## AlAs3Ga2 (P31m)
r2SCAN+D3(BJ) results
calculated band gap: 1.14 eV

## Pt3Ru2 (R-3m), ε_biax = +1.6% in the (0001) plane
PET-OMat-S (machine-learned potential) results
lowest optical phonon at the zone centre (negative if imaginary): 54.09 cm⁻¹

## AgCl6Cs2Ir (Fm-3m)
MACE-MPA-0 (machine-learned potential) results
volume: 28.5 Å³/atom

## LaYMn2Fe2P4 (C222)
DFT (r2SCAN) results
density of states within about 0.2 eV of the Fermi level: 0.573 states/eV per atom

## AgAs3Au4Ba2 (P-4m2)
hybrid DFT (HSE06) results
volume: 23.3 Å³/atom

## MgMnSi (P4/nmm)
DFT (LDA) results
density of states within about 0.4 eV of the Fermi level: 0.539 states/eV per atom
spin polarisation near the Fermi level: -18.11 %
largest spin moment on one atom: 2.244 μB

## alpha-Cl6W, at 8 GPa
PET-OMAD-S+D3(BJ) (machine-learned potential) results
remark: without LO-TO splitting
top optical phonon: 445 cm-1
experiment: Cl6W (R-3) at ambient pressure: highest zone-centre phonon 409 cm⁻¹ (powder, 295 K, FT-Raman)

## ZrIr2Zn (P4/mmm), -0.75% biaxial strain in the (110) plane
r2SCAN+SOC results
density of states within about 0.2 eV of the Fermi level: 0.212 states/eV per atom
mean Fermi velocity: 5.430 10⁵ m/s
energy relative to the unstrained cell: 2.296 meV/atom
mean in-plane stress, positive in tension: -3.117 GPa

## InAl5As4Bi2 (P3m1)
PET-OMAD-S (machine-learned potential) results
shear modulus (Hill average): 22.36 GPa
Young's modulus (Hill average): 58.94 GPa
elastic constant C11: 80.98 GPa
elastic constant C12: 40.62 GPa
elastic constant C13: 34.42 GPa
elastic constant C33: 107.1 GPa

## Ba2WO5 (C2/c)
DFT-PBEsol results
elastic Debye temperature: 317.9 K

## GaLiSi (P6_3/mmc)
mBEEF results
volume: 18.5 Å³/atom
experiment: GaLiSi (F-43m): volume 18.83 Å³/atom (diffraction)

## C4SiTa2Ti (P2/m)
DFT (r2SCAN) results
phonon-limited resistivity at 300 K: 24.6 μΩ cm